Calculated properties

| formula | space group | system | measured | method | calculated smallest direct gap [eV] |
|---|---|---|---|---|---|
| HfO4Zr | I41/a | - | - | PBE0@PBE | 7.001 |
| AlInS3 | P63/mmc | ε = +1% along [11-20], all other strain components zero | - | HSE06@PBE | 2.130 |
| Sc3InN4 | P4/mmm | - | - | HSEsol | 1.326 |
| CdTeMoO6 | - | sheet | - | PBE0@PBE | 5.546 |
| AsIn3O6 | R3 | - | - | PBE | 2.203 |
| Al2SeTe | - | isolated sheet | - | PBE0@PBE | 3.247 |
| Mg3ZnO4 | Pm-3m | - | - | WC | 3.106 |
| AlN | P-6m2 | - | AlN (F-43m): smallest direct gap = 5.93 eV (film, spectroscopic ellipsometry) | HSE06@PBE | 2.764 |
| Ga5AlN6 | Cm | at 5 GPa | - | HSE06@PBE | 3.522 |
| Cd2SSe5Sn6Te2 | Pm | same cell size and shape as Sn6Ge2SSe5Te2 | - | PBE | 0.752 |
| MgO4Zn3 | P3m1 | +1% (0001) biaxial strain, out-of-plane dimension fixed | Mg0.25Zn0.75O (alloy, wurtzite, P63mc): band gap = 3.8 eV (film, 300 K, optical absorption) | HSE06@PBE | 2.829 |
| Cd4Mg2S3Se3 | P3m1 | under an applied pressure of 4 GPa | - | GLLB-SC | 2.331 |
| AlInN3Sc | P3m1 | same cell size and shape as ScInGaN3 | - | GW (G0W0 from PBEsol) | 3.253 |
| Al2SSe | P21/m | - | - | LDA | 1.551 |
| CdGeO6Ti2 | R3 | - | - | PBE | 1.823 |
| AlInPSb | Pmm2 | +2% equibiaxial strain in (001) | - | HSE06 | 0.752 |
| Ge4O8SnTi | P2/m | - | - | PBE | 1.310 |
| CsCaI2Br | Pmmm | - | - | PBEsol | 3.554 |
| AlGa2N3 | Cc | - | AlGa2N3 (alloy, P63mc): band gap = 4.09 eV (film, photoluminescence peak) | PBE | 2.604 |
| hexagonal BN | - | +3% (0001) biaxial strain, out-of-plane dimension fixed | BN (hexagonal (layered), P63/mmc): smallest direct gap = 6.42 eV (film, 300 K, photocurrent excitation spectroscopy) | HSE06@PBE | 4.575 |
| HfO6Pb2Ti | Pmm2 | -1% equibiaxial strain in (100) | - | PBE | 2.366 |
| Ba2LaNbO6 | C2/m | +2% equibiaxial strain in (001) | - | RPBE | 3.194 |
| BGaNP | P3m1 | under an applied pressure of 5 GPa | - | GW (G0W0 from PBE) | 1.480 |
| BaO3Ti | C2221 | - | BaO3Ti (tetragonal, P4mm): smallest direct gap = 3.05 eV (single crystal, 298 K, from k^2 extrapolation, optical absorption edge) | PBE | 2.169 |
| low-cristobalite AlPO4 | C2221 | - | - | r2SCAN | 6.321 |
| Br6Cd2Sn | - | isolated sheet | - | PBE+D3(BJ) | 2.877 |
| AlCl6Cs2Cu | Fm-3m | - | - | PBE | 0.639 |
| In2SSe | P63mc | under an applied pressure of 4 GPa | - | LDA | 0.573 |
| SrSi6N8 | Imm2 | -3% uniaxial strain along [001] | - | r2SCAN | 4.203 |
| Cd2Mg2O7Zn3 | R3m | -1.2% equibiaxial strain in (0001) | - | BLYP+D3 | 0.170 |
| F6ScTl3 | Fm-3m | - | - | PBEsol | 3.519 |
| rutile HfO2 | P42/mnm | - | HfO2 (phase not stated): smallest direct gap = 5.9 eV | TPSS | 4.223 |